| Formula | Symmetry | Case | observed | Functional | Remark | Computed E_gap [eV] |
|---|---|---|---|---|---|---|
| monoclinic As2Te3 | - | - | band gap 1.0 eV (monoclinic, 0 K) | SCAN | - | 0.49 |
| Pb4Ga4GeS12 | P-42_1c, No. 114 | - | band gap 2.35 eV (optical spectrum) | optB88-vdW | - | 2.18 |
| ZnTe | F-43m, No. 216 | on the r2SCAN+rVV10 structure | band gap 2.39 eV (2 K) | G0W0@r2SCAN, plus r2SCAN's shift by spin-orbit coupling | - | 2.37 |
| NdFeO3 | Pnma, No. 62 | on the r2SCAN+U structure | optical gap 2.06 eV (orthorhombic) | TASK | 4f levels left out | 2.47 |
| rock-salt MnO | Fm-3m | on the r2SCAN+U structure | band gap 3.6 eV | r2SCANh | - | 2.67 |
| cubic SrCl2 | - | - | band gap 7.5 eV | HSEsol | - | 6.56 |
| marcasite RuP2 | - | on the r2SCAN structure | optical gap 0.8 eV (300 K, direct) | LC-ωPBE | - | 5.32 |
| Na3MoO4Cl | P4/nmm, No. 129 | - | - | PBE+U | - | 4.34 |
| Rh2O3 | R-3c | - | optical gap 1.22 eV (Rh2O3-I, corundum, indirect, weak transition near 830 nm, reflectance) | optB88-vdW | - | 0.62 |
| OsTe2 | Pa-3 | - | - | r2SCAN-L | - | 0.00 |
| beta-SrCN2 | - | - | - | vdW-DF-cx | - | 3.32 |
| RbPb2Br5 | I4/mcm | on the r2SCAN+rVV10 structure | optical gap 3.51 eV (tetragonal layered, powder, optical absorption spectroscopy) | B3LYP | - | 4.20 |
| skutterudite CoAs3 | Im-3 | - | band gap 0.18 eV (skutterudite, polycrystal, hot-pressed, thermal gap from resistivity) | r2SCAN+D3 | - | 0.23 |
| Cs2HgSn3S8 | P2_12_12_1, No. 19 | - | band gap 2.72 eV (orthorhombic) | HSE06+D3 | - | 2.62 |
| β-LiGaO2 | - | - | band gap 5.2 eV | HSE06+D3 | - | 5.20 |
| half-Heusler ZrNiSn | F-43m, No. 216 | on the r2SCAN structure | band gap 0.45 eV (half-Heusler, single crystal, optical reflectivity with Kramers-Kronig analysis) | r2SCAN0 | - | 1.26 |
| CsYHgSe3 | Cmcm, No. 63 | on the r2SCAN+rVV10 structure | band gap 2.54 eV (single crystal, (001) face, single-crystal optical absorption) | r2SCANh | - | 2.42 |
| ilmenite FeTiO3 | - | on the r2SCAN+U structure | - | HLE17 | - | 0.96 |
| Rb3Sb2Br9 | P-3m1 | on the r2SCAN+rVV10 structure | optical gap 2.48 eV (at an unstated temperature) | CAM-B3LYP | - | 4.72 |
| B20 RuGe | P2_13, No. 198 | - | band gap 0.15 eV (B20 cubic, ceramic, electrical resistivity) | r2SCAN+D3 | - | 0.19 |
| Ag5SbS4 | Cmc21 | - | band gap 1.6 eV (stephanite) | PBE0 | - | 2.21 |
| ThOTe | P4/nmm, No. 129 | - | optical gap 1.45 eV (at an unstated temperature, by optical absorption, on a single crystal) | hybrid DFT (HSE06) | it relaxed far from the starting structure | 1.37 |
| tetragonal TlSe | - | on the r2SCAN+rVV10 structure | band gap 0.74 eV (298 K) | B3LYP | - | 0.88 |
| h-YMnO3 | P6_3cm, No. 185 | on the r2SCAN+U structure | optical gap 1.28 eV (hexagonal, single crystal, 298 K, absorption edge) | LC-ωPBE | - | 7.99 |